Calculated properties

DFT (PBEsol) run on TiIrCoCu [F-43m] finished: lattice constant a = 5.885 angstrom, theoretical density = 11.82 g/cm^3, mean NN distance = 2.548 angstrom
r²SCAN+D3(BJ) run on InGa7Se7S [P3m1], +1% biaxial strain in the (0001) plane finished: lattice constant a = 3.800 angstrom, lattice parameter c = 32.04 angstrom, theoretical density = 4.922 g/cm^3, mean NN distance = 2.465 angstrom, shortest In nearest-neighbour distance = 2.594 angstrom, longest In–neighbour distance in the first coordination sphere = 2.608 angstrom
hybrid DFT (HSE06) run on monoclinic ordered PbS0.75Te0.25 [C2/m, no. 12] finished: lattice constant a = 14.34 angstrom, unit-cell edge length b = 4.311 angstrom, lattice parameter c = 7.460 angstrom, theoretical density = 7.694 g/cm^3, mean NN distance = 3.014 angstrom, lattice angle β of the conventional cell = 99.84 deg
r²SCAN+D3(BJ) run on orthorhombic CBr2Se4 [Pna2_1, no. 33], at 1.5 GPa finished: lattice constant a = 20.45 angstrom, unit-cell edge length b = 3.971 angstrom, lattice parameter c = 8.533 angstrom, theoretical density = 4.676 g/cm^3, mean NN distance = 2.121 angstrom, shortest C nearest-neighbour distance = 1.832 angstrom; vs experiment: CBr2Se4 (Pna21): a = 21.169, b = 4.176, c = 8.496 Å (diffraction, on the paper's own axes)
DFT (r2SCAN) run on La2PdAs2 [P63/mmc], +1% biaxial strain in the (0001) plane finished: lattice constant a = 4.443 angstrom, lattice parameter c = 15.02 angstrom, theoretical density = 6.907 g/cm^3, mean NN distance = 2.898 angstrom, shortest La nearest-neighbour distance = 3.120 angstrom, longest La–neighbour distance in the first coordination sphere = 3.240 angstrom
r²SCAN+D3(BJ) run on ReF6 [R-3], at 4 GPa (remark: doubtful: the run may have ended in a false, metastable or unconverged electronic or spin state) finished: lattice constant a = 4.671 angstrom, lattice parameter c = 13.07 angstrom, theoretical density = 6.054 g/cm^3, ΔV/V0 = -15.96 %; vs experiment: ReF6 (cubic, Im-3m) at ambient pressure: density = 4.06 g/cm³ (crystalline solid)
DFT (PBEsol) run on MnPtPdAl [F-43m], at 4 GPa finished: lattice constant a = 6.070 angstrom, theoretical density = 11.39 g/cm^3, mean NN distance = 2.629 angstrom, average Al-site bond length (8 nearest neighbors) = 2.629 angstrom
DFT (r2SCAN) run on orthorhombic NbV2Si [Ama2, no. 40], -0.5% biaxial strain in the (100) plane finished: lattice constant a = 4.895 angstrom, unit-cell edge length b = 6.774 angstrom, lattice parameter c = 6.761 angstrom, theoretical density = 6.604 g/cm^3, mean NN distance = 2.434 angstrom, shortest V nearest-neighbour distance = 2.317 angstrom